Simulation summary

With r2SCAN meta-GGA, we obtain for monoclinic TiRuCo2Si8 [P2/m] (under 4 GPa) a density of states within about 0.4 eV of the Fermi level of 0.320 states/eV per atom. With HSE06 hybrid DFT, we obtain for trigonal TiSi3O8 [P3m1] a theoretical band gap of 6.0 eV. Calculations on cubic double perovskite Ba2BiTaO6 (+3% [111] uniaxial strain) with GGA-PBEsol yield a volume of 16 Å³/atom. Calculations on Sr2NbTiO6 [P4/mmm] (-1.5% biaxial strain in the (001) plane) with SevenNet-l3i5 (machine-learned potential) yield an energy relative to the unstrained cell of 6.635 meV/atom and a mean in-plane stress, positive in tension of -5.625 GPa. With PET-OMAD-S (machine-learned potential), we obtain for rhombohedral ScInO3 [R3c] a volume of 12 Å³/atom. With GW (G0W0@PBE), we obtain for BiSbS2I2 [Pmn21] (+1.5% uniaxial strain along [100], other dimensions held) a theoretical smallest direct gap of 2.289 eV. With HSE06 hybrid DFT, we obtain for tetragonal CdSnO2 [P4mm] (under 2 GPa) a theoretical smallest direct gap of 1.662 eV. With GGA-PBE, we obtain for rhombohedral Ba2PCl [R-3m] (remark: without LO-TO splitting) a highest zone-center phonon frequency of 223 cm-1. Calculations on a free-standing 2D crystal of W2MoS3Se3 (uniaxial strain of +2.4% in the sheet plane, transverse to the shortest primitive vector, no Poisson relaxation) with GGA-PBEsol (remark: doubtful) yield an electron affinity of 3.8 eV. Calculations on trigonal dipraseodymium trioxide (Pr2O3) [P-3m1] with HSE03 yield a largest spin moment on one atom of 1.892 μB. With non-SCC DFTB (tight binding), we obtain for high quartz (silicon(IV) oxide) (+1.5% [1-100] uniaxial strain) an energy relative to the unstrained cell of 1.137 meV/atom and a uniaxial stress, positive in tension of 1.895 GPa. As measured, NaTaO3 (orthorhombic perovskite, Pnma) has a formation enthalpy of -1378 kJ/mol (powder, 298 K, oxide melt solution calorimetry with thermochemical cycle). With DFT-LDA, we obtain for rhombohedral sodium metatantalate (NaTaO3) [R-3] (remark: doubtful: it includes the strain energy of another functional's geometry) a formation energy of -2.9 eV/atom. With PBE+D3(BJ), we obtain for monoclinic ordered AlP0.25As0.5Sb0.25 [Cm] a hole mass (harmonic mean over directions) of 0.247 m_e. With SevenNet-0 (machine-learned potential), we obtain for rhombohedral ordered Sn1.5Ge1.5N4 [R-3m] an elastic constant C44 of 73.13 GPa, a Poisson's ratio (Hill average) of 0.295, a Vickers hardness (empirical estimate) of 12.34 GPa, a longitudinal speed of sound in a polycrystal of 6.429 km/s, a transverse speed of sound in a polycrystal of 3.468 km/s and an elastic Debye temperature of 503.8 K. With GGA-PBEsol, we obtain for monoclinic tungstic oxide [P2_1/c] ((100) in-plane biaxial strain of +2.4%, no out-of-plane cell relaxation) (remark: doubtful: the result may have an error that comes from the set-up or the analysis) a longest distance from O to its first shell of neighbours of 2.043 Å. With SevenNet-0 (machine-learned potential), we obtain for monoclinic ordered CuIn0.5Al0.5O2 [P2/m] (remark: without LO-TO splitting) a highest zone-center phonon frequency of 670 cm-1. Experiment gives HfC (Fm-3m) a bulk modulus of 241 GPa (298 K). With r2SCAN meta-GGA, we obtain for rock-salt HfC [Fm-3m] a bulk modulus of 253 GPa. With PET-OMAD-S (machine-learned potential), we obtain for hexagonal pentatantalum trisilicide (under biaxial strain of -2% in the (0001) plane) an energy relative to the unstrained cell of 18.48 meV/atom and a mean in-plane stress, positive in tension of -9.726 GPa. With r2SCAN meta-GGA, we obtain for a free-standing 2D crystal of Sb2SeTe2 a lowest optical phonon at the zone centre (negative if imaginary) of 41.87 cm⁻¹. With r2SCAN meta-GGA, we obtain for monoclinic Ga2AlSb3 [Pm] (+1% [001] uniaxial strain) an energy relative to the unstrained cell of 0.881 meV/atom and a uniaxial stress, positive in tension of 0.987 GPa. Calculations on orthorhombic ordered HfGe0.5Si0.5O4 [Cmm2] with PBE0@PBE yield a theoretical band gap of 5.2 eV. Calculations on trigonal Ga2CO [P3m1] (under 2.5 GPa) with PET-MAD-S 1.6 (machine-learned potential) yield a volume of 12 Å³/atom. Calculations on orthorhombic strontium pyroniobate (Sr2Nb2O7) [Cmc2_1] with GGA-PBEsol yield a formation energy of -3.1 eV/atom. With GGA-PBEsol, we obtain for hexagonal Zr4CdGeC2 [P-6m2] a density of states within about 0.2 eV of the Fermi level of 0.509 states/eV per atom.